Simulation summary

When CsPSSe2 (110) in #71 (17.0 Å thick layer) is calculated with DFT-r2SCAN, the conduction band minimum below the vacuum level is 3.31 eV. We ran DFT-HSE06 on the (010) surface of Tl3SeF in P21/m (8.5 Å film) and found that its conduction band minimum below the vacuum level is 2.40 eV. We ran PBEsol+D3 on beta-NaGaO2 (010) (3.6 Å thick layer) and found that its conduction band minimum below the vacuum level is 2.88 eV. When chalcopyrite Ga0.5Al0.5As (110) (10.0 Å thick layer) is calculated with mBEEF, the conduction band minimum below the vacuum level is 4.37 eV. When the (11-20) surface of MgCd3STe3 in P3m1 (11.1 Å film) is calculated with DFT-PBEsol, the conduction band minimum below the vacuum level is 3.76 eV. When Ba3Sc2Bi4 (010) in #12 (4.9 Å thick layer) is calculated with DFT-HSE06, the conduction band minimum below the vacuum level is 2.56 eV. We ran DFT-PBEsol on KAuO2 (100) in #63 (8.7 Å thick layer) and found that its conduction band minimum below the vacuum level is 2.68 eV. When a thin (010)-oriented layer of SrWO4 (approximately 12 Å thick, indexed in the ordered unit cell, with Se on the outermost O sites) is calculated with TASK, the conduction band minimum below the vacuum level is 4.25 eV. We ran DFT-PBEsol on the (010) surface of Ca2AlGeAs in P21/m (4.2 Å film) and found that its conduction band minimum below the vacuum level is 3.14 eV. We ran TM on NaCd4P3 (11-20) in #166 (4.3 Å thick layer) and found that its conduction band minimum below the vacuum level is 2.77 eV. We ran DFT-HSE06 on Li2O (311) in #225 (5.5 Å thick layer) and found that its conduction band minimum below the vacuum level is 1.10 eV. When 2H-AlP (11-20) (15.4 Å thick layer) is calculated with revTPSS, the conduction band minimum below the vacuum level is 3.79 eV. When KMnSbI6 (11-20) in #149 (7.6 Å thick layer) is calculated with DFT-PBEsol, the conduction band minimum below the vacuum level is 4.10 eV. When CdPbAsP (010) in #9 (12.9 Å thick layer) is calculated with DFT-r2SCAN, the conduction band minimum below the vacuum level is 4.71 eV. When an atomically thin sheet of CoI3 in #12 (N = 3 layers) is calculated with DFT-HSE06, the conduction band minimum below the vacuum level is 4.29 eV. When NaHF2 (001) in #58 (10.3 Å thick layer) is calculated with SCAN+rVV10, the conduction band minimum below the vacuum level is 1.17 eV. We ran r2SCAN+D3(BJ) on neutral V_Se (4-fold site) in a sheet of ScSe2 (cell size N_atoms = 36) and found that its conduction band minimum below the vacuum level is 4.37 eV. We ran DFT (LDA) on ordered Sn0.5Ge0.25Si0.25 (010) in #6 (slab thickness 14.8 Å, H-passivated) and found that its conduction band minimum below the vacuum level is 3.80 eV. We ran DFT (LDA) on RbZnP (11-20) in #194 (10.1 Å thick layer) and found that its conduction band minimum below the vacuum level is 2.72 eV. When the (11-20) surface of KScSe2 in R3m (9.8 Å film) is calculated with DFT-HSE06, the conduction band minimum below the vacuum level is 2.36 eV. We ran DFT-HSE06 on ordered Hg0.5Zn0.5Se (010) in #8 (6.2 Å thick layer) and found that its conduction band minimum below the vacuum level is 4.03 eV. We ran DFT-HSE06 on the (100) surface of AcOCl in P4/nmm (4.2 Å film) and found that its conduction band minimum below the vacuum level is 1.93 eV. We ran DFT-HSE06 on a (001) film of Ni2PtF8 (about 8 Å thick (on the ordered crystal's own axes), with Cl for the outermost F) and found that its conduction band minimum below the vacuum level is 5.13 eV. When an atomically thin sheet of Na2PtI6 in #148 (N = 2 layers) is calculated with DFT (LDA), the conduction band minimum below the vacuum level is 5.28 eV. When Rh2O3(II)-type Ga2O3 (100) (3.7 Å thick layer) is calculated with vdW-DF-cx, the conduction band minimum below the vacuum level is 4.67 eV. As measured, Ga2O3 (C2/m) has an electron affinity of 4 eV (single crystal, (100) face, photoemission spectroscopy). We ran DFT-PBEsol on a sheet of In2SeS and found that its conduction band minimum below the vacuum level is 4.43 eV. We ran DFT-PBEsol on GaAl2PSb2 (010) in #8 (6.3 Å thick layer) and found that its conduction band minimum below the vacuum level is 5.04 eV. We ran SOGGA on the (001) surface of CsO3 in P21/c (7.7 Å film) and found that its conduction band minimum below the vacuum level is 3.19 eV. When the (010) surface of SnGe4Si in Cm (4.1 Å film, hydrogen-capped) is calculated with GAM, the conduction band minimum below the vacuum level is 2.88 eV. When an atomically thin sheet of HfTiSSe3 in #6 (1L) is calculated with HSE06+D3(BJ) (remark: doubtful: this k-mesh is coarse for a metal), the conduction band minimum below the vacuum level is 5.21 eV. When the (100) surface of CaMgTaN3 in P21/m (11.5 Å film) is calculated with DFT-r2SCAN, the conduction band minimum below the vacuum level is 1.88 eV. We ran SOGGA on an atomically thin sheet of MnTa2F12 in #2 (N = 2 layers) and found that its conduction band minimum below the vacuum level is 4.19 eV.